Simulation summary

Task: estimate the DFT-PBE result for CuTi (P-6m2) (remark: without LO-TO splitting).
Answer: highest optical phonon frequency at Γ 239 cm^-1

Task: estimate the DFT-PBEsol result for Al4CuCo2Ir (R-3m).
Answer: cell length a 4.109 Å and unit-cell edge length c 20.14 Å

Task: estimate the DFT-PBEsol result for CdAuSb (F-43m).
Answer: cell length a 6.554 Å
In the lab, CdAuSb (F-43m) shows a = 6.253 Å (cubic).

Task: estimate the DFT (r2SCAN) result for a (010) slab of Zn2CdMgS4 (Cm) (9.8 Å slab).
Answer: calculated band-gap energy 2.95 eV

Q: What does DFT-PBEsol give for a thin film exposing the (010) face of Sn8AuPd (about 12 Å thick, orientation given in the ordered crystal's axes, with indium in place of the outermost tin)?
A: The average nearest-neighbor distance is 2.783 Å, the out-of-plane distance between the outermost atoms is 8.698 Å and the distance from a substituted site to the nearest host atom in the film is 2.812 Å.

Q: What does PET-OMAD-S (machine-learned potential) give for t-zirconium oxide?
A: The volume is 11.1 Å³/atom.
In experiments on it, the volume is 11.16 Å³/atom (diffraction).

Task: estimate the PET-OMat-S (machine-learned potential) result for GaAl3N4 (Pm).
Answer: enthalpy of formation -1.23 eV atom⁻¹

Q: What does DFT-PBEsol give for luzonite-type Al0.25Ga0.75As?
A: The cell length a is 5.689 Å.

Q: What does DFT-PBEsol give for a (010) slab of Al2GaInN4 (Cm) (8.1 Å slab)?
A: The ionisation energy is 5.56 eV.

Q: What does AM05 give for Zn_{Ga} in ordered In0.5Ga0.5N (P3m1) (sublattice concentration 1/9) (remark: doubtful)?
A: The total spin magnetic moment of the cell is 0.000 μB and the maximum local spin moment is 0.000 μB.

Task: estimate the SCC-DFTB (tight binding) result for Ag (Fm-3m).
Answer: volume 19.3 Å³/atom
Experiment gives Ag (Fm-3m) a volume of 17.06 Å³/atom (diffraction).

Task: estimate the DFT (r2SCAN) result for a (110) film of RuAl (about 8 Å thick, with Ta for the outermost Al).
Answer: D(E) averaged from about 0.2 eV below to about 0.2 eV above EF 0.691 states/eV per atom

Task: estimate the DFT (r2SCAN) result for SnAu2Sc2Ge (P-4m2) (remark: doubtful: the gap is so narrow that the bands may be inverted).
Answer: orientationally averaged effective hole mass (harmonic average) 0.264 m_e

Q: What does r2SCAN+rVV10 give for a two-dimensional (2D) nanosheet of BiSb3Te6 (Pm) (layer number N = 1)?
A: The electron affinity χ is 4.15 eV.

Q: What does DFT-PBEsol give for a (100) slab of tetragonal hafnium dioxide (12.4 Å slab)?
A: The average nearest-neighbor distance is 2.038 Å, the distance between the top and bottom atomic planes of the slab is 10.98 Å and the shortest nearest-neighbor distance is 2.003 Å.

Task: estimate the SevenNet-0+D3(BJ) (machine-learned potential) result for SnHfS2Se2 (P2/m).
Answer: Hill shear modulus 16.82 GPa, E_VRH 43.31 GPa and ν_VRH 0.287